Calculated properties

formula & symmetry & case & functional & calculated min. direct gap [eV] & observed \\
\hline
Hg7InS6Cl5 & P-1 & - & rVV10 & 1.28 & - \\
fluorite ThO2 & - & - & revTPSS & 4.61 & band gap = 5.75 eV \\
sulvanite Cu3NbSe4 & P-43m & - & rev-vdW-DF2 & 1.75 & smallest direct gap = 2.45 eV (powder, optical absorption) \\
α-CuSCN & - & on the r2SCAN structure & CAM-B3LYP & 6.61 & CuSCN (rhombohedral beta-CuSCN, R3m): smallest direct gap = 3.84 eV (film, UV-vis absorption) \\
Mg3Al2Si3O12 & Ia-3d & - & PBE0 & 7.87 & band gap = 8.7 eV (pyrope, 300 K, normal-incidence specular reflectance) \\
hexagonal Na3Sb & P63/mmc & - & HSE06 & 1.00 & band gap = 1.1 eV (hexagonal, Na3As type, n-type) \\
scheelite-type SrMoO4 & I4_1/a & on the r2SCAN structure & DD-RSH-CAM with spin-orbit coupling & 7.01 & - \\
Tl3VS4 & I-43m & on the r2SCAN+rVV10 structure & HSE06 & 2.73 & band gap = 1.8 eV \\
MnGeO3 & Pbca & - & r2SCAN0 & 4.11 & - \\
Li2SiO3 & Cmc21 & - & HSEsol & 7.51 & - \\
Cs2AgInCl6 double perovskite & - & on the r2SCAN+rVV10 structure & G0W0 from r2SCAN & 3.09 & - \\
Ba2V4Te3O18 & C2/c & - & HSE06 & 4.36 & - \\
CuFeS2 & I-42d & - & HSE06 & 1.73 & CuFeS2 (I-42d): smallest direct gap = 0.76 eV (film, spectroscopic ellipsometry) \\
rocksalt MnO & - & - & rVV10 & 1.28 & - \\
Li(H2SeO3)(HSeO3) & Pc & - & r2SCAN0 & 7.14 & optical gap = 4.9 eV (single crystal, 293 K, optical absorption edge) \\
BaCuTeF & P4/nmm & - & HSE06 & 2.01 & band gap = 2.3 eV \\
Tl2TeI6 & P2_1/c & on the r2SCAN+rVV10 structure & G0W0 from PBE & 2.42 & optical gap = 1.47 eV (optical) \\
rock-salt SmTe & Fm-3m & 4f electrons in the valence, on the r2SCAN+U structure & HSE06 & 1.09 & band gap = 0.63 eV \\
Cs2AgVS4 & Fddd & on the r2SCAN+rVV10 structure & r2SCANh & 2.46 & - \\
double perovskite Ca2AlNbO6 & - & - & r2SCANh & 4.98 & - \\
BaCuSF & P4/nmm & on the r2SCAN structure & B3LYP & 3.18 & band gap = 3.2 eV (P4/nmm, 298 K, bulk, undoped) \\
SrMgSnSe4 & Fdd2 & on the r2SCAN+rVV10 structure & GLLB-SC & 3.43 & - \\
Bi2Ge3O9 & P6_3/m & - & r2SCANh & 4.56 & - \\
SrFe2As2 & I4/mmm & - & r2SCANh & 0.60 & - \\